## Ti2Ni2SiGe (Pmc21), 4 + 4 superlattice
r2SCAN results
ρ_calc: 6.515 g/cm³
average nearest-neighbor distance: 2.408 Å
cell parameter a: 3.681 Å
b lattice parameter: 14.07 Å
cell parameter along the c axis: 6.178 Å
Si–neighbour distance averaged over the 9 closest atoms: 2.478 Å

## Cu6PdLi (P4/nmm), 2 + 2 superlattice
r2SCAN results
enthalpy of formation: -0.1 eV atom⁻¹

## BiMnNi6 (Fm-3m), 1 + 1 superlattice
PBEsol+SOC results
net magnetic moment μ: 0.6 μ_B/atom

## Pt2Rb3CsSb4 (Amm2)
vdW-DF results
remark: doubtful: it includes the strain energy of another functional's geometry
enthalpy of formation: -0.5 eV atom⁻¹

## GaNiAu2 (I4/mmm)
SevenNet-l3i5 (machine-learned potential) results
remark: doubtful: it relaxed to a cell whose proportions differ from the given one's by over 8%
single-crystal elastic constant C44: 29.66 GPa
Γ-point frequency of the computational cell's topmost phonon branch: 179.4 1/cm
VRH Poisson's ratio: 0.446
polycrystalline P-wave velocity: 3.343 km/s
speed of sound (shear waves, polycrystal): 1.045 km/s
Θ_D (elastic): 141.2 K

## CdHf2C (Cmcm)
PET-OMat-S (machine-learned potential) results
Θ_D (elastic): 330.2 K

## KCsCAs2 (Cm), 1 + 1 superlattice
r2SCAN results
average volume per atom: 37 A^3/atom

## Sc2AlGaN4 (Pm), 3 + 3 superlattice
HSE06 results
remark: doubtful: it includes the strain energy of another functional's geometry
enthalpy of formation: -1.4 eV atom⁻¹

## CuAu-type InCuS2
PBEsol results
average volume per atom: 21 A^3/atom
expt.: InCuS2 (I-42d): volume = 21.22 Å³/atom (diffraction)

## YSiGe (P6/mmm), 3 + 3 superlattice
PBEsol results
enthalpy of formation: -0.6 eV atom⁻¹

## Ga4InAlAu2La2 (Pmm2), 2 + 2 superlattice
HSE06 results
calculated band gap: 0.0 eV

## La2AgAuO4 (P-1), 1 + 1 superlattice
r2SCAN results
directional harmonic mean hole mass ⟨1/m_h*⟩⁻¹: 0.851 m_e

## CuAgAlFeS4 (P2), 2 + 2 superlattice
N12-SX results
remark: not the ground state
net magnetic moment μ: 0.6 μ_B/atom

## Ir4WV (P2/m), 1 + 1 superlattice
PBEsol results
average volume per atom: 14 A^3/atom

## TaWCo8Cu2 (P-4m2), 1 + 1 superlattice
PBEsol results
enthalpy of formation: 0.0 eV atom⁻¹

## CuIrTi4 (P4/mmm)
MACE-MPA-0 (machine-learned potential) results
bulk modulus: 158 GPa

## SrCaAgMg (P-1), 2 + 2 superlattice
HSE06 results
average volume per atom: 34 A^3/atom

## Cu2PtAg (P2/m), 1 + 1 superlattice
r2SCAN results
Pt–neighbour distance averaged over the 12 closest atoms: 2.713 Å
Ag–neighbour distance averaged over the 12 closest atoms: 2.713 Å

## WRh2Ni (Amm2)
HSE06 results
enthalpy of formation: -0.2 eV atom⁻¹

## Ta4MoWFe2 (P4/mmm), 1 + 1 superlattice
PBEsol results
enthalpy of formation: -0.1 eV atom⁻¹

## V4Ta2TiZrGe4 (Pmm2), 1 + 1 superlattice
PET-OMat-S (machine-learned potential) results
Hill shear modulus: 68.65 GPa
Young's modulus (Voigt–Reuss–Hill average): 181.2 GPa
VRH Poisson's ratio: 0.320
polycrystalline P-wave velocity: 5.443 km/s
speed of sound (shear waves, polycrystal): 2.801 km/s
Θ_D (elastic): 372.6 K

## Zr2Hf2CN2 (I-4m2), 1 + 1 superlattice
r2SCAN results
calculated band gap: 0.0 eV

## Ce3CaS4 (Cmmm)
PBEsol results
ρ_calc: 5.513 g/cm³
average nearest-neighbor distance: 2.796 Å
cell parameter a: 7.970 Å
b lattice parameter: 11.24 Å
cell parameter along the c axis: 3.958 Å
S–neighbour distance averaged over the 6 closest atoms: 2.809 Å

## SnHf6GeN2 (C2/m), 2 + 2 superlattice
PBEsol results
enthalpy of formation: -1.2 eV atom⁻¹

## Cu6SiGe (P21/m), 2 + 2 superlattice
r2SCAN results
remark: doubtful: differences from other cells or methods may come from unequal k-meshes, smearings or other settings
DOS near E_F (about ±0.4 eV): 0.268 states/eV per atom

## Sc2SeSF2 (P2_1/m), 4 + 4 superlattice
HISS+SOC results
calculated band gap: 1.6 eV

## CuKC2 (P4/mmm)
PET-MAD-S 1.6+D3(BJ) (machine-learned potential) results
single-crystal elastic constant C44: 1.80 GPa
Γ-point frequency of the computational cell's topmost phonon branch: 1947 1/cm
VRH Poisson's ratio: 0.289

## chalcopyrite GaCuTe2
PBEsol results
directional harmonic mean hole mass ⟨1/m_h*⟩⁻¹: 0.117 m_e
expt.: GaCuTe2 (I-42d): hole mass = 0.65 m_e (powder, doped, 300 K, density-of-states mass from measured Seebeck and Hall data)

## SnCo2Mn4Si (P-4m2), 2 + 2 superlattice
r2SCAN results
remark: doubtful: it includes the strain energy of another functional's geometry
enthalpy of formation: -0.1 eV atom⁻¹

## Ni3Pt (P6_3/mmc)
r2SCAN results
DOS near E_F (about ±0.4 eV): 1.149 states/eV per atom
spin polarization near the Fermi level: -73.19 %
highest spin moment of any atom: 0.850 Bohr magnetons

## PtNb4 (R-3m)
OFR2 results
DOS near E_F (about ±0.4 eV): 1.035 states/eV per atom

## MnRb2Br2Cl2 (I4/mmm), 1 + 1 superlattice
r2SCAN results
remark: not the ground state
average volume per atom: 31 A^3/atom